{"formula": "hafnium zirconate", "sg": "P2₁/c, #14", "xc": "SevenNet-l3i5+D3(BJ) (machine-learned potential)", "formation energy [eV/atom]": -3.5}
{"formula": "InGaSeTe", "sg": "Ima2, #46", "case": "-3.6% (001) biaxial strain", "xc": "r2SCAN", "calculated electronic band gap [eV]": 0.5}
{"formula": "LiAg₃Ir₂O₆", "sg": "C2/m, #12", "case": "uniaxial [010] strain of -3%, laterally clamped", "xc": "PBE", "mean NN distance [Å]": 2.047, "shortest bond length from Ag to its first coordination sphere [Å]": 2.106, "distance from silver to the furthest atom in its first coordination sphere [Å]": 2.120}
{"formula": "LaZn₂Pt₃", "sg": "Cmmm, #65", "case": "uniaxially strained by +0.8% along [010]", "xc": "PBEsol", "lattice parameter along the a axis [Å]": 5.235, "b-axis length [Å]": 9.431, "c-axis lattice parameter [Å]": 4.316, "crystal density [g cm⁻³]": 13.33, "mean NN distance [Å]": 2.694, "shortest bond length from Pt to its first coordination sphere [Å]": 2.610}
{"formula": "SrAg₄Bi₂", "sg": "R-3m, #166", "xc": "SevenNet-l3i5 (machine-learned potential)", "remark": "without LO-TO splitting", "maximum zone-center phonon frequency (no LO-TO splitting) [1/cm]": 113}
{"formula": "lutetium disilicate", "sg": "C2/m, #12", "case": "uniaxially strained by +2.4% along [100]", "expt.": "Lu2Si2O7 (C2/m): a = 6.762, b = 8.835, c = 4.711 Å (293 K, X-ray diffraction, on the paper's own axes); unstrained Lu2Si2O7 (thortveitite type, monoclinic, C2/m): density = 6.23 g/cm³", "xc": "PBEsol", "lattice parameter along the a axis [Å]": 6.907, "b-axis length [Å]": 8.776, "c-axis lattice parameter [Å]": 4.694, "crystal density [g cm⁻³]": 6.179, "mean NN distance [Å]": 1.742, "shortest bond length from O to its first coordination sphere [Å]": 1.635}
{"formula": "Sn₂ZnS₂Se", "sg": "P3m1, #156", "xc": "PET-OMAD-S (machine-learned potential)", "atomic volume [Å3/atom]": 28}
{"formula": "Hf₂ZrTiO₈", "sg": "Pmm2, #25", "case": "+2% (001) biaxial strain, out-of-plane dimension fixed", "xc": "PBE", "remark": "doubtful", "ΔE vs. the undeformed cell [meV/atom]": 11.99}
{"formula": "copper aluminium ditelluride", "case": "freestanding sheet", "xc": "PBEsol", "calculated electronic band gap [eV]": 1.1}
{"formula": "GdAuIn", "sg": "P-62m", "case": "+3% shear strain between [11-20] and [0001]", "xc": "PBE", "remark": "doubtful", "average DOS within approximately ±0.2 eV of the Fermi level [states/eV per atom]": 0.509, "spin polarisation in the vicinity of the Fermi level [%]": -24.97}
{"formula": "ZrHfGe2Si2", "sg": "C2", "xc": "optB88-vdW", "formation energy [eV/atom]": -0.4}
{"formula": "copper thiogallate", "sg": "P4/mmm, #123", "case": "uniaxially strained by -0.8% along [001]", "xc": "PBE+D3(BJ)", "average DOS within approximately ±0.2 eV of the Fermi level [states/eV per atom]": 0.370, "avg. Fermi velocity v_F [10⁵ m/s]": 7.027, "ΔE vs. the undeformed cell [meV/atom]": 0.557, "uniaxial stress σ (positive in tension) [GPa]": -1.622}
{"formula": "In₂ScAl₂N₅", "sg": "R3m, #160", "xc": "PET-OMat-S (machine-learned potential)", "lowest q = 0 optical phonon frequency ν_opt (minus sign if imaginary) [1/cm]": 59.21}
{"formula": "CaGeSn₂O₆", "sg": "P4/mmm, #123", "xc": "r2SCAN", "crystal density [g cm⁻³]": 5.702, "mean NN distance [Å]": 2.174, "lattice parameter along the a axis [Å]": 4.020, "c-axis lattice parameter [Å]": 8.041, "mean distance d_avg of the 12 nearest atoms from the Ge site [Å]": 2.856}
{"formula": "FePtNi", "sg": "P3m1", "case": "+3% biaxial strain in the (0001) plane", "xc": "LDA", "atomic volume [Å3/atom]": 13}
{"formula": "ZrSiC2", "sg": "P63mc", "xc": "PET-OMat-S (machine-learned potential)", "G_Hill [GPa]": 52.95, "modulus of elasticity (Hill average) [GPa]": 142.4, "elastic stiffness c11 [GPa]": 249.1, "elastic stiffness c12 [GPa]": 97.73, "elastic stiffness c13 [GPa]": 90.39, "elastic stiffness c33 [GPa]": 325.9}
{"formula": "TaNbP₂", "sg": "Imm2, #44", "case": "uniaxial [100] strain of +1%, laterally clamped", "xc": "PBE", "calculated electronic band gap [eV]": 0.0}
{"formula": "Ir₂PtNiSi₄", "sg": "Pm, #6", "xc": "SevenNet-0 (machine-learned potential)", "formation energy [eV/atom]": -0.7}
{"formula": "silicon(IV) oxide", "sg": "I4₁/amd, #141", "xc": "MACE-MPA-0 (machine-learned potential)", "relative energy E_rel (reference: C2221 structure) [meV/atom]": 264.8}
{"formula": "burnt lime", "case": "at 6 GPa", "expt.": "CaO (Fm-3m) at ambient pressure: volume = 13.92 Å³/atom (298 K, diffraction)", "xc": "PET-OMat-S (machine-learned potential)", "atomic volume [Å3/atom]": 13}
{"formula": "Ti₂SiN₄", "sg": "I-42d, #122", "xc": "PET-OMAD-S+D3(BJ) (machine-learned potential)", "remark": "without LO-TO splitting", "maximum zone-center phonon frequency (no LO-TO splitting) [1/cm]": 894}
{"formula": "SnReS₄", "sg": "P-6m2, #187", "xc": "r2SCAN+rVV10", "average DOS within approximately ±0.2 eV of the Fermi level [states/eV per atom]": 0.348}
{"formula": "zirconium silicon telluride", "sg": "P4/nmm, #129", "xc": "r2SCAN+rVV10", "remark": "doubtful: it relaxed to a cell whose proportions differ from the given one's by over 8%; without LO-TO splitting", "maximum zone-center phonon frequency (no LO-TO splitting) [1/cm]": 338}
{"formula": "PtInTl", "sg": "F-43m, #216", "case": "with the lattice vectors of PtInAl", "xc": "PET-OMAD-S (machine-learned potential)", "remark": "without LO-TO splitting", "maximum zone-center phonon frequency (no LO-TO splitting) [1/cm]": 180}